First-principles data

compound; symmetry; case; experiment; theory; calculated band gap [eV]
ZrTiPd(100) surface; P4/nmm; 7.9 Å film; -; r2SCAN+rVV10; 0.00
Al2O3(10-10) surface; P63/mmc; 7.8 Å film; bulk Al2O3 (phase not stated): band gap 9.2 eV; hybrid DFT (HSE06); 4.46
GeSe; R-3m; 2D form, 1 layer; GeSe (Pnma): band gap 1.26 eV (nanostructure, 4 layers, diffuse reflectance); MVS; 2.94
Au5Ga2Sn2; P-1; -; -; hybrid DFT (HSE06); 0.00
BaCo2B2(100) surface; I4/mmm; 12.6 Å film; -; HSE12; 0.00
rock-salt AgF; Fm-3m; -; band gap 2.8 eV (4.8 K); optB88-vdW; 0.00
Hf6InN(11-20) surface; R-3; 12.6 Å film; -; hybrid DFT (HSE06); 0.00
Mg2YGa4(001) surface; C2/c; 11.5 Å film; -; DFT-PBEsol; 0.00
V2MnPd8; -; (100) thin film, about 13 Å thick (on the ordered crystal's own axes), with Au for the outermost Pd; -; hybrid DFT (HSE06); 0.00
K2SnBr4(100) surface; C2/m; 18.6 Å film; -; HSEsol; 3.13
RbKMgSnTe4; I222; -; -; DD-PBE0; 1.87
La2Si2O7; C2/m; -; -; hybrid DFT (HSE06); 6.19